First-principles data

Task: estimate the TASK result for Hg3PI3 [Pm, #6] (same cell size and shape as Hg3AsI3).
Answer: harmonic average of the effective mass of holes over crystal directions 0.547 m₀

Experimentally, unstrained CoPt (P4/mmm) has a net moment of 1.2 μB/atom.
Task: estimate the GGA-PBEsol result for L10 CoPt [P4/mmm, #123] (uniaxial ε_[001] = +1%, ε_⊥ = 0).
Answer: magnetization M 1.10 Bohr magnetons per atom

Q: What does r²SCAN give for CrPt4Ni3 [I4/mmm, #139] (uniaxially strained by -1.2% along [001])?
A: The magnetization M is 0.81 Bohr magnetons per atom.

Task: estimate the GGA-PBEsol result for Ta5C3As2 [R-3m, #166] (same cell size and shape as Ta5C3P2).
Answer: D(E) averaged from about 0.2 eV below to about 0.2 eV above E_F 0.367 states/eV per atom

Task: estimate the GGA-PBEsol result for La2Si2O7 [C2/m, #12].
Answer: average electron effective mass 0.61 m₀

Task: estimate the GAM result for NiSiP2 [P-4m2].
Answer: D(E) averaged from about 0.2 eV below to about 0.2 eV above E_F 0.419 states/eV per atom, average v_F 4.639 10⁵ m/s, shear modulus (VRH average) 51.49 GPa, VRH-averaged elastic modulus E 133.5 GPa, elastic stiffness coefficient c11 174.0 GPa and elastic stiffness coefficient c12 50.46 GPa

In the lab, AgSbS2 (C2/c) shows a volume of 23.17 Å³/atom (diffraction).
Q: What does PET-OMat-S+D3(BJ) (machine-learned potential) give for AgSbS2 [Pnma, #62]?
A: The V/N is 22.8 Å3/atom.

Q: What does HSEsol give for Mo4IrRhCo2 [P4/mmm, #123]?
A: The bulk elastic modulus is 323 GPa.

Q: What does r²SCAN+rVV10 give for BaVO3 [Cmmm, #65]?
A: The D(E) averaged from about 0.4 eV below to about 0.4 eV above E_F is 0.387 states/eV per atom.

Q: What does vdW-DF-cx give for NbGaF3 [Pm-3m] (remark: doubtful: it includes the strain energy of another functional's geometry)?
A: The enthalpy of formation is -1.77 eV/atom.

As measured, Nb2O5 (α) has an electron mass of 4 m_e (oxygen-deficient, n-type, Seebeck effect).
Q: What does GGA-PBEsol give for R-Nb2O5 [C2/m] (-1.5% biaxial strain in the (100) plane)?
A: The average electron effective mass is 0.52 m₀.

Task: estimate the LDA result for Ir8Li3HgGe4 [I4/mmm, #139] (remark: doubtful).
Answer: D(E) averaged from about 0.4 eV below to about 0.4 eV above E_F 0.264 states/eV per atom

Task: estimate the GGA-PBEsol result for SrPd5Ga2 [Immm, #71].
Answer: V/N 17.4 Å3/atom

Task: estimate the MS-PBEl result for RuF2I2 [Cmmm] (remark: not the ground state).
Answer: magnetization M 0.20 Bohr magnetons per atom

Q: What does r²SCAN-L give for YSc2SnC [P4/mmm]?
A: The enthalpy of formation is -0.81 eV/atom.

Q: What does LDA give for BaYCrNiO5 [P4mm, #99] (remark: doubtful: it includes the strain energy of another functional's geometry)?
A: The enthalpy of formation is -2.60 eV/atom.